Calculations on SnS (space group Pnma) (+2% uniaxial strain along [001], other dimensions held) with GW (G₀W₀@PBE) yield a calculated Eg of 0.92 eV. Measurements on unstrained SnS (Pnma) find a band gap of 1.09 eV (300 K, indirect).

Calculations on 4H-Ge (space group P63/mmc) (+3.38% shear strain between [1-100] and [0001]) with Tersoff (force field) (remark: without LO-TO splitting) yield a highest-frequency Γ mode without LO–TO splitting of 337 cm⁻¹. Experimentally, Ge (Fd-3m) has a highest zone-centre phonon of 300 cm⁻¹ (at room temperature, by Raman spectroscopy, on intrinsic Ge).

Calculations on CsCl-type MgPd (space group Pm-3m) with DFT-PBE yield a V/N of 16.2 Å³ per atom. In experiments on it, the volume is 15.78 Å³/atom (diffraction).

With DFT-PBEsol, we obtain for GeCO4 (space group F-43m) a formation energy per atom of -1.08 eV atom⁻¹.

With BLYP, we obtain for Mo3HfO8 (space group Immm) a DOS near EF (about ±0.4 eV) of 0.472 states/eV per atom, a DOS spin polarization near EF of 47.70 % and a highest spin magnetic moment among all atomic sites of 1.744 μB.

Calculations on D022-Ga3Ti (space group I4/mmm) (+0.8% biaxial strain in the (100) plane) with DFT-PBE yield a DOS near EF (about ±0.2 eV) of 0.351 states/eV per atom, an average Fermi velocity of 5.618 10⁵ m/s, a strain energy Es of 1.110 meV per atom and a mean in-plane stress (negative in compression) of 1.406 GPa.

With optB88-vdW, we obtain for Ru2CaBaO6 (space group I-42m) a DOS near EF (about ±0.2 eV) of 0.515 states/eV per atom, a DOS spin polarization near EF of -28.92 % and a highest spin magnetic moment among all atomic sites of 1.202 μB.

With MACE-MPA-0 (machine-learned potential), we obtain for K2NiF4-type Ca2SiO4 (space group I4/mmm) (+2% biaxial strain in the (110) plane, other dimensions held) a strain energy Es of 10.29 meV per atom and a mean in-plane stress (negative in compression) of 7.093 GPa.